formula & symmetry & case & measured & functional & result \\
\hline
PbSi$_{5}$Sn$_{2}$ & P-42m & on the lattice of Sn2GeSi5 & - & r²SCAN & bulk modulus B 94 GPa \\
ordered W$_{0.5}$Mo$_{0.5}$Se$_{2}$ & - & sheet & - & HSE06@PBE & computed electronic band gap 1.99 eV \\
BiGe$_{2}$S$_{5}$V & P3m1 & at 3 GPa & - & rVV10 & largest single-site spin moment (m$_{max}$) 1.785 μB \\
α-mercury(II) iodide & P4$_{2}$/nmc & +2.4% biaxial strain in the (001) plane & unstrained HgI2 (P42/nmc): volume = 39.46 Å³/atom (diffraction) & PET-OMAD-S+D3(BJ) (machine-learned potential) & average volume per atom 36.8 Å^3/atom \\